Calculated properties

Q: What does WC give for CaF₂ (space group Pnma)?
A: The atomic volume is 12.1 A^3/atom.
Experimentally, CaF2 (Fm-3m) has a volume of 13.59 Å³/atom (diffraction).

Task: estimate the r2SCAN meta-GGA result for NiIrSr (space group Imma).
Answer: lattice parameter a 5.249 angstrom, b-axis lattice constant 5.372 angstrom, lattice parameter c 7.578 angstrom, crystallographic density D_x 10.52 g/cc and mean NN distance 2.795 angstrom

Task: estimate the PET-MAD-S 1.6 (machine-learned potential) result for PtMgSrGe₂ (space group I4̄m2).
Answer: lowest zone-centre optic mode frequency (negative when imaginary) 64.58 cm-1

Task: estimate the r2SCAN meta-GGA result for AlYO₃ (space group P3m1).
Answer: atomic volume 12.2 A^3/atom
When AlYO3 (P63/mmc) is measured, the volume is 12.34 Å³/atom (diffraction).

Task: estimate the rVV10 result for IO₂F (space group Cc) ((010) plane strained biaxially by +2%) (remark: without LO-TO splitting).
Answer: top zone-centre optical mode 819 cm-1

Task: estimate the mBEEF result for Ru₃Ta (space group P6₃/mmc).
Answer: DOS within ~0.2 eV of E_F 1.190 states/eV per atom

Task: estimate the HSE06+BSE result for AgLiS (space group Cmme).
Answer: n at 589 nm including e–h interaction 2.671

Q: What does MACE-MPA-0 (machine-learned potential) give for CuScMg₂ (space group F4̄3m)?
A: The isotropic shear modulus μ (Hill approximation) is 30.53 GPa, the Young's modulus (Voigt–Reuss–Hill average) is 77.59 GPa, the elastic stiffness c11 is 80.84 GPa, the elastic stiffness c12 is 44.19 GPa, the elastic stiffness c44 is 42.98 GPa and the Poisson's ratio (Voigt–Reuss–Hill average) is 0.271.

Task: estimate the HSE06 hybrid DFT result for CrNb₅ (space group Cmmm) ((010) plane strained biaxially by -2.4%).
Answer: atomic volume 16.7 A^3/atom

Task: estimate the OFR2 result for YSrBa₂ (space group Cmmm).
Answer: DOS within ~0.2 eV of E_F 1.383 states/eV per atom and ⟨v_F⟩ 2.127 10⁵ m/s

Q: What does DD-RSH-CAM give for BaZnOTe (space group P63mc)?
A: The computed minimum direct band gap is 3.386 eV.

Task: estimate the DFT (PBEsol) result for AgV (space group P4/nmm).
Answer: atomic volume 14.9 A^3/atom